{"compound": "chalcopyrite copper gallium disulfide", "observed": "highest zone-centre phonon = 372 cm⁻¹ (chalcopyrite, Raman spectroscopy)", "method": "GGA-PBE", "remark": "without LO-TO splitting", "highest Γ-point phonon frequency [cm^-1]": 339}
{"compound": "orthorhombic antimony(III) selenide", "observed": "highest zone-centre phonon = 213.3 cm⁻¹ (orthorhombic Pbnm, single crystal, Raman spectroscopy)", "method": "r2SCAN0", "remark": "without LO-TO splitting", "highest Γ-point phonon frequency [cm^-1]": 253}
{"compound": "HoPO4", "space_group": "I41/amd", "observed": "highest zone-centre phonon = 1055 cm⁻¹ (295 K, micro-Raman)", "method": "r²SCAN", "remark": "without LO-TO splitting", "highest Γ-point phonon frequency [cm^-1]": 1062}
{"compound": "double perovskite cesium sodium iron chloride", "observed": "highest zone-centre phonon = 299.7 cm⁻¹ (single crystal, 110 K, polarised Raman scattering)", "method": "PET-OMat, harmonic, on a structure that the potential relaxed and DFT didn't", "remark": "without LO-TO splitting", "highest Γ-point phonon frequency [cm^-1]": 294}
{"compound": "orthorhombic PdSe2", "space_group": "Pbca", "observed": "highest zone-centre phonon = 271.5 cm⁻¹ (orthorhombic puckered pentagonal layered, 300 K, Raman)", "method": "r2SCAN+rVV10, harmonic", "remark": "without LO-TO splitting", "highest Γ-point phonon frequency [cm^-1]": 266}
{"compound": "B1 rubidium bromide", "observed": "RbBr (Fm-3m): highest zone-centre phonon = 88 cm⁻¹ (film, far-infrared transmission)", "method": "BEEF-vdW", "remark": "without LO-TO splitting", "highest Γ-point phonon frequency [cm^-1]": 79}
{"compound": "K2CrO4", "space_group": "Pnma", "method": "PET-OMAD, harmonic, on a structure that the potential relaxed and DFT didn't", "remark": "without LO-TO splitting", "highest Γ-point phonon frequency [cm^-1]": 952}
{"compound": "AlC3Ta4 MAX phase", "observed": "highest zone-centre phonon = 685 cm⁻¹ (α, highest Raman-active mode, E1g, Raman spectroscopy)", "method": "vdW-DF-cx", "remark": "without LO-TO splitting", "highest Γ-point phonon frequency [cm^-1]": 688}
{"compound": "gallium(III) nitride", "observed": "highest zone-centre phonon = 692 cm⁻¹ (300 K, inelastic x-ray scattering)", "method": "r2SCAN0", "remark": "without LO-TO splitting", "highest Γ-point phonon frequency [cm^-1]": 732}
{"compound": "ilmenite nickel titanium oxide", "observed": "highest zone-centre phonon = 705 cm⁻¹ (powder, Raman spectroscopy)", "method": "AM05", "remark": "without LO-TO splitting", "highest Γ-point phonon frequency [cm^-1]": 647}
{"compound": "zinc manganite", "space_group": "I41/amd", "observed": "highest zone-centre phonon = 679 cm⁻¹ (tetragonal spinel, ceramic, 300 K, micro-Raman scattering)", "method": "r2SCAN+D3", "remark": "without LO-TO splitting", "highest Γ-point phonon frequency [cm^-1]": 681}
{"compound": "2H-tin(IV) sulfide", "observed": "highest zone-centre phonon = 339 cm⁻¹ (single crystal, room-temperature far-infrared reflectivity)", "method": "r²SCAN", "remark": "without LO-TO splitting", "highest Γ-point phonon frequency [cm^-1]": 345}
{"compound": "potassium chloride", "observed": "highest zone-centre phonon = 145.4 cm⁻¹", "method": "PBE0", "remark": "without LO-TO splitting", "highest Γ-point phonon frequency [cm^-1]": 131}
{"compound": "lithium fluoride", "observed": "highest zone-centre phonon = 305.2 cm⁻¹", "method": "B3LYP", "remark": "without LO-TO splitting", "highest Γ-point phonon frequency [cm^-1]": 270}
{"compound": "sylvanite (AgAuTe4)", "observed": "highest zone-centre phonon = 158 cm⁻¹ (300 K, polarized Raman)", "method": "r2SCAN+D4", "remark": "without LO-TO splitting", "highest Γ-point phonon frequency [cm^-1]": 172}
{"compound": "barium manganite", "space_group": "P63mc", "observed": "highest zone-centre phonon = 663 cm⁻¹ (polycrystal, 300 K, infrared reflectivity)", "method": "r²SCAN", "remark": "without LO-TO splitting", "highest Γ-point phonon frequency [cm^-1]": 676}
{"compound": "tetragonal potassium hydrogen fluoride", "observed": "highest zone-centre phonon = 1450 cm⁻¹ (infrared absorption between 90 and 293 K)", "method": "r2SCANh", "remark": "without LO-TO splitting", "highest Γ-point phonon frequency [cm^-1]": 1357}
{"compound": "beta-manganese monosulfide", "space_group": "F-43m", "observed": "MnS (rock salt, Fm-3m): highest zone-centre phonon = 185 cm⁻¹ (infrared reflectance)", "method": "LDA", "remark": "without LO-TO splitting", "highest Γ-point phonon frequency [cm^-1]": 464}
{"compound": "chalcopyrite-type ZGP", "observed": "highest zone-centre phonon = 399 cm⁻¹ (optical phonon spectroscopy)", "method": "LDA", "remark": "without LO-TO splitting", "highest Γ-point phonon frequency [cm^-1]": 393}
{"compound": "aluminum arsenide", "observed": "highest zone-centre phonon = 363 cm⁻¹ (zinc blende, Raman)", "method": "AM05", "remark": "without LO-TO splitting", "highest Γ-point phonon frequency [cm^-1]": 351}
{"compound": "rock-salt calcium sulphide", "space_group": "Fm-3m", "observed": "highest zone-centre phonon = 229 cm⁻¹ (single crystal, infrared reflection)", "method": "r2SCAN+D4", "remark": "without LO-TO splitting", "highest Γ-point phonon frequency [cm^-1]": 233}
{"compound": "rock-salt europium monosulfide", "observed": "zone-centre TO phonon = 186.5 cm⁻¹ (cubic, 2 K, IR measurement)", "method": "vdW-DF2", "remark": "without LO-TO splitting", "highest Γ-point phonon frequency [cm^-1]": 176}
{"compound": "tetragonal bismuthyl bromide", "space_group": "P4/nmm", "method": "BLYP", "remark": "it relaxed far from the starting structure; without LO-TO splitting", "highest Γ-point phonon frequency [cm^-1]": 463}
{"compound": "silver tungsten oxide", "space_group": "Pnn2", "observed": "Ag2WO4 (Fd-3m): highest zone-centre phonon = 912 cm⁻¹ (powder, micro-Raman)", "method": "GGA-PBEsol", "remark": "without LO-TO splitting", "highest Γ-point phonon frequency [cm^-1]": 864}